Computed values

HSE06 hybrid DFT run on Cs2InH5 [P4/mmm] finished: E_f = -0.1 eV/atom
r2SCAN meta-GGA run on SnGe [C2/m], ε_biax = +0.8% in the (001) plane finished: mean density of states in a window of roughly ±0.2 eV centred on EF = 0.017 states/eV per atom, E(ε) − E(0) = 1.066 meV per atom, half-trace of the in-plane stress tensor (compression negative) = 0.847 GPa
mTASK run on C2N2S [Cmce], with the lattice vectors of C2N2Se finished: electron effective mass m* = 1.56 m_0
r2SCAN+rVV10 run on ZrMo3Se8 [R-3m] finished: E_f = -0.7 eV/atom
HSE06 hybrid DFT run on Zn2Si2PSb2As [C2] finished: volume = 24 Å³/atom
DFT (PBEsol) run on Fe2Co2Ni [R3m] finished: maximum local spin moment = 2.405 μB
DFT (PBEsol) run on CrSi2 [Fddd] finished: minimum optical phonon frequency ω_min at the Γ point (imaginary modes negative) = 182.7 1/cm, optical reflectance for 589 nm light = 47.71 %, index of refraction n for 589 nm light = 4.023, extinction coefficient at 589 nm = 2.355, index of refraction n for 193 nm light = 2.078, extinction coefficient at 193 nm = 3.958; vs measured: CrSi2 (P6222): refractive index 5.462 (at 1549.8 nm, polycrystalline film)
r2SCAN meta-GGA run on LaPtAu2 [C2/c], uniaxially strained by +0.8% along [100] finished: length of lattice vector a = 5.386 Å, unit-cell edge length b = 13.74 Å, c lattice constant = 5.337 Å, volumetric mass density = 13.93 g/cc, mean NN distance = 2.817 Å, minimum distance from Pt to its nearest neighbors = 2.744 Å
SevenNet-l3i5+D3(BJ) (machine-learned potential) run on C18H15ClF3NO [P1] finished: volume = 10 Å³/atom
r2SCAN meta-GGA run on Fe2Pt2Ni3 [Cmmm] finished: E_f = -0.1 eV/atom
PET-OMat-S (machine-learned potential) run on HfTaV2O8 [C2/m] finished: minimum optical phonon frequency ω_min at the Γ point (imaginary modes negative) = -1057 1/cm
MS-PBEl run on Sc4InAl2N7 [R-3m], under 3 GPa finished: calculated lowest direct bandgap = 1.882 eV
DFT (PBEsol) run on Bi2Ge2Se7 [C2/m] finished: mean density of states in a window of roughly ±0.4 eV centred on EF = 0.351 states/eV per atom
vdW-DF3-opt1 run on Rb2NbBr2I4 [C2/m], +0.5% uniaxial strain along [100] finished: mean density of states in a window of roughly ±0.2 eV centred on EF = 1.098 states/eV per atom
vdW-DF-C09 run on CsYHgSe3 [Cmcm], -0.75% uniaxial strain along [010] finished: calculated Eg = 1.5 eV; vs measured: unstrained CsYHgSe3 (Cmcm): band gap 2.54 eV (single crystal, (001) face, single-crystal optical absorption)
HSE06 hybrid DFT run on wurtzite cadmium selenide, uniaxially strained by -1.2% along [1-100] finished: volume = 29 Å³/atom; vs measured: unstrained CdSe (P63mc): volume 28.05 Å³/atom (diffraction)
DFT (PBEsol) run on HFeOSe [Pm] finished: E_f = -0.6 eV/atom
AM05 run on Nb2Pd2GeSi [Pmc21] finished: mean density of states in a window of roughly ±0.4 eV centred on EF = 0.578 states/eV per atom
DFT-LDA run on Ga3PBiSb [P3m1] finished: E_f = -0.1 eV/atom
GW (G₀W₀@HSE06) run on YSc4GaN6 [P3m1] finished: calculated lowest direct bandgap = 2.278 eV
HSE06 hybrid DFT run on HgPbSSe [P2/m], under 6 GPa finished: calculated Eg = 0.0 eV
MACE-MPA-0 (machine-learned potential) run on InScPt2Ga2 [P-3m1], under 7.5 GPa finished: volume = 17 Å³/atom
HSE06 hybrid DFT run on In2Ga2Sb3As [R3m] (remark: doubtful: it includes the strain energy of another functional's geometry) finished: E_f = -0.2 eV/atom
PET-OMat-S (machine-learned potential) run on Cs2RbKCd4P4 [C2/m] finished: volume = 32 Å³/atom